Calculated properties

With DFT-HSE06, we obtain for a two-dimensional structure of GeSe (both in-plane lattice constants changed by +3%) a theoretical Eg^dir of 1.556 eV.
Calculations on Li2BiNbO6 (R3, rhombohedral) (ε_biax = -1.5% in the (0001) plane, all other strains zero) with revTPSS yield a theoretical Eg^dir of 1.900 eV.
With HSE06@PBE, we obtain for cubic AlP (+2.4% [110] uniaxial strain) a theoretical Eg^dir of 3.754 eV. Measurements on unstrained AlP (F-43m) find a smallest direct gap of 3.55 eV (300 K).
Calculations on Sr2TlAsI2 (P-6m2) with DFT-PBE yield a theoretical Eg^dir of 0.609 eV.
With HSEsol, we obtain for Ti2N2O (Cc, monoclinic) a theoretical Eg^dir of 2.526 eV.
With DFT (LDA), we obtain for Y2O3 (R-3m, rhombohedral) a theoretical Eg^dir of 1.688 eV. When Y2O3 (Ia-3) is measured, the band gap is 5.6 eV (approximate value).
With WC, we obtain for WO3 (Pm-3m, cubic) (-0.8% equibiaxial strain in (110)) a theoretical Eg^dir of 1.500 eV. In experiments on unstrained WO3 (P21/c), the smallest direct gap is 3.5 eV (direct optical gap, photoelectrochemical).
Calculations on WMoS4 (P-6m2) (+1.5% biaxial strain in the (0001) plane) with GFN1-xTB (tight binding) (remark: doubtful: it relaxed to a cell whose proportions differ from the given one's by over 8%) yield a theoretical Eg^dir of 0.961 eV. Measurements on unstrained WMoS4 (alloy, P63/mmc) find a smallest direct gap of 1.92 eV (80 K, reflectance).
With GW (G₀W₀@PBE), we obtain for HfZrGe2O8 (I-4, tetragonal) a theoretical Eg^dir of 5.911 eV.
With DFT-PBE, we obtain for Sr2MgWO6 (I4/m) (-0.8% uniaxial strain along [001]) a theoretical Eg^dir of 3.116 eV. When unstrained Sr2MgWO6 (I4/m) is measured, the optical gap is 3.6 eV (at room temperature, from the onset of optical absorption).
With DFT-r2SCAN, we obtain for Cs6CuAgO2 (P-6m2) (-1.5% biaxial strain in the (0001) plane, other dimensions held) a theoretical Eg^dir of 1.736 eV.
With PBE+D3(BJ), we obtain for Mo2S3Se (Pmm2, orthorhombic) a theoretical Eg^dir of 1.183 eV.
With DFT-PBE, we obtain for wurtzite AlN (P63mc) a theoretical Eg^dir of 4.319 eV. As measured, it has a band gap of 6.2 eV (wurtzite, 300 K, direct).
With DFT-HSE06, we obtain for a two-dimensional structure of PbSe a theoretical Eg^dir of 1.699 eV.
Calculations on GeC2O6 (C222) with HSEsol yield a theoretical Eg^dir of 5.798 eV.
With HSE03, we obtain for rh-In2O3 a theoretical Eg^dir of 2.709 eV. In the lab, In2O3 (cubic, Ia-3) shows a band gap of 2.8 eV (direct).
With DFT-PBEsol, we obtain for GaScO3 (P3m1, trigonal) a theoretical Eg^dir of 2.720 eV.
Calculations on CdSn2O3 (C2/m, monoclinic) (+2.4% [010] uniaxial strain) with HSEsol yield a theoretical Eg^dir of 2.425 eV.
Calculations on t-HfO2 (+1.5% shear, axes [001] and [100]) with GW (G₀W₀@PBE) yield a theoretical Eg^dir of 6.428 eV. In experiments on unstrained HfO2 (monoclinic, P21/c), the smallest direct gap is 5.61 eV (powder, 300 K, diffuse reflectance).
Calculations on In3GaO6 (R3, rhombohedral) with PW91 yield a theoretical Eg^dir of 1.255 eV.
With HSE06@PBE, we obtain for RbLaS2 (R-3m, rhombohedral) (-1.2% equibiaxial strain in (10-10)) a theoretical Eg^dir of 3.761 eV.
With DFT-PBEsol, we obtain for InAlO3 (R3, rhombohedral) (+2.25% equibiaxial strain in (0001)) a theoretical Eg^dir of 2.132 eV.
With DFT-HSE06, we obtain for willemite-II Si3N4 (I-43d, cubic) a theoretical Eg^dir of 5.723 eV. As measured, Si3N4 (Fd-3m) has a band gap of 5.05 eV.
Calculations on LaYSc2O6 (R32, rhombohedral) with LAK yield a theoretical Eg^dir of 4.709 eV.